We ran LDA+U on an ultrathin sheet of CdI2-type cobaltous bromide (2-layer slab) and found that its ionisation energy is 6.7 eV.
When Ba2LaRuO6 [R-3, no. 148] is calculated with WC (remark: not the ground state), the maximum local spin moment is 1.888 μB. When Ba2LaRuO6 (P-1) is measured, the ordered moment is 1.96 μB (powder, for Ru, neutron diffraction).
When Sc2Pt3Sn [P-3m1, no. 164] is calculated with r2SCAN, the electronic density of states near the Fermi level (within about 0.4 eV) is 0.454 states/eV per atom.
We ran TASK on an ultrathin sheet of Sn2PtS6 [R-3, no. 148] (layer number N = 1) and found that its electron affinity χ is 4.4 eV.